rigid-ion Morse (force field) predicts that SiO2 (space group Ibam) (-3.6% biaxial strain in the (010) plane) has a strain energy per atom of 15.43 meV/atom and a mean in-plane stress (negative in compression) of -5.998 GPa.
LDA gives SnPbSi2 (space group R3m) a formation energy of 0.31 eV/atom.
HSE06 gives CaScCu₂Ge₂ (calcium scandium copper germanide) (space group P-3m1) (remark: without LO-TO splitting) a highest Γ-point phonon frequency of 249 1/cm.
PBEsol gives SnPb₃C₂Ge₂ (space group Pmm2) ((001) biaxial strain, ε = +1.6%) a lowest zone-center optical phonon frequency (negative if imaginary) of 28.48 1/cm.
PBEsol gives intermetallic PtRh₃ (space group Pmm2) a ρ(300 K) of 13.2 μΩ cm.
PBEsol predicts that ordered ZnTe₀.₇₅Se₀.₂₅ (space group Amm2) has an electron band mass of 0.11 m_0.
r2SCAN gives ordered Mg₀.₂₅Cd₀.₂₅Zn₀.₅Se (space group Amm2) an electron band mass of 0.14 m_0.
evGW0@r²SCAN gives CaF2 (space group Fm-3m) (-0.75% uniaxial strain along [111]) a calculated smallest direct gap of 11.59 eV. Measurements on unstrained CaF2 (Fm-3m) find a smallest direct gap of 12.1 eV (far-UV reflectance).
GFN1-xTB (tight binding) gives In2Ga2BAs5 (space group I-4m2) a lowest zone-center optical phonon frequency (negative if imaginary) of -31.03 1/cm.
r2SCAN gives intermetallic Rh₂CuAl (space group I4/mmm) (constrained to the Pt₂CuAl lattice) (remark: without LO-TO splitting) a highest Γ-point phonon frequency of 266 1/cm.
PET-OMAD-S (machine-learned potential) gives TaNb3P2N2 (space group Cm) a bulk elastic modulus of 216 GPa.
SCAN+rVV10 predicts that VHfS₃Se (space group P3m1) has a density of states N(E) averaged over approximately EF ± 0.2 eV of 0.218 states/eV per atom, a near-EF spin polarization of 88.07 % and a maximum atom-resolved spin moment of 1.364 μB.